Computed values

[r²SCAN+rVV10] VBaN2 (space group P4/nmm, No. 129): density of states within about 0.2 eV of the Fermi level = 0.685 states/eV per atom
[DFT (PBEsol)] PdNa2S2 (space group Immm, No. 71): transverse speed of sound in a polycrystal = 1.954 km/s, elastic Debye temperature = 243.1 K
[PET-OMat-S+D3(BJ) (machine-learned potential)] 2H-CuYO2: volume = 15.2 Å³/atom
[DFT (r2SCAN)] monoclinic hafnium molybdate (space group C2/c, No. 15), (001) biaxial strain, ε = -1%: strain normal to the (001) plane = 0.758 %
[optB86b-vdW+U] ScGd3C (space group Pm-3m, No. 221): net moment = 4.67 μB/atom
[DFT-LDA] HfMgF6 (space group C2/m, No. 12): calculated band gap = 7.30 eV
[SCAN+rVV10] ε-Ag3Sn (space group Pmmn), -1% biaxial strain in the (001) plane: density of states within about 0.2 eV of the Fermi level = 0.260 states/eV per atom, energy relative to the unstrained cell = 1.658 meV/atom, mean in-plane stress, positive in tension = -1.490 GPa
[DFT-LDA] PbGeS2Se2 (space group C2/m, No. 12): volume = 20.9 Å³/atom
[r²SCAN+D3(BJ)] HgAl4As4S (space group R3m): calculated smallest direct gap = 1.693 eV
[DFT (r2SCAN)] K2In2PbSn (space group P4mm): volume = 34.2 Å³/atom
[DFT (r2SCAN)] Al2Co3 (space group R-3m, No. 166): energy of formation = -0.21 eV/atom
[DFT (r2SCAN)] Ta2NaKO6 (space group Fm-3m, No. 225): energy of formation = -2.93 eV/atom
[DFT (r2SCAN)] ZnIrCo2 (space group P4/mmm, No. 123): lowest optical phonon at the zone centre (negative if imaginary) = 135.2 cm⁻¹
[mBEEF] Y2N (space group R-3m, No. 166): density of states within about 0.2 eV of the Fermi level = 0.629 states/eV per atom, mean Fermi velocity = 3.563 10⁵ m/s
[DFT (r2SCAN)] IrLiCs2Cl6 (space group Fm-3m, No. 225): lowest optical phonon at the zone centre (negative if imaginary) = 35.99 cm⁻¹, mean electronic relative permittivity = 3.275, long-wavelength refractive index (mean over directions) = 1.810, birefringence (extraordinary less ordinary index) = 0.000
[HSEsol] CaNb2O6 (space group C2/m), +0.5% biaxial strain in the (001) plane: calculated band gap = 5.30 eV
[non-SCC DFTB (tight binding)] c-boron nitride (remark: without LO-TO splitting): top optical phonon = 871 cm-1; vs observed: highest zone-centre phonon 1056 cm⁻¹ (zinc blende (cubic), Raman scattering)
[DFT (PBEsol)] paraelectric barium aluminum oxide, +3% uniaxial deformation along [0001] (remark: without LO-TO splitting): top optical phonon = 894 cm-1
[optB88-vdW] BiSc4Sb3Te4 (space group I4mm, No. 107) (remark: doubtful: it includes the strain energy of another functional's geometry): energy of formation = -0.82 eV/atom
[DFT (PBEsol)] Li3ClI2 (space group Imm2, No. 44), (001) biaxial strain, ε = -1.5%: static permittivity = 5.1
[DFT (PBEsol)] Cu3Ni2Zr (space group P6/mmm, No. 191), in the unit cell of ZrNi2Zn3: density of states within about 0.2 eV of the Fermi level = 0.618 states/eV per atom, largest spin moment on one atom = 0.000 μB, Drude plasma energy (mean over directions) = 3.986 eV, Drude plasma energy (in the basal plane) = 3.193 eV, Drude plasma energy (along c) = 5.222 eV, resistivity times mean free path, ρλ (mean over directions) = 13.64 10⁻¹⁶ Ω m²
[hybrid DFT (HSE06)] Heusler SnCo2Fe: net moment = 1.50 μB/atom; vs observed: SnCo2Fe (Fm-3m): saturation moment per atom 1.295 μB (film, 5 K, magnetometry)
[optB86b-vdW] YSc2Rh3Ni6 (space group C2/m) (remark: doubtful: it includes the strain energy of another functional's geometry): energy of mixing from ScRhNi2 and YRhNi2 in the P4/mmm structure = 7.038 meV/atom
[DFT (PBEsol)] Hg2Mg2SSe3 (space group P3m1, No. 156), (10-10) biaxial strain, ε = -3% (remark: without LO-TO splitting): top optical phonon = 348 cm-1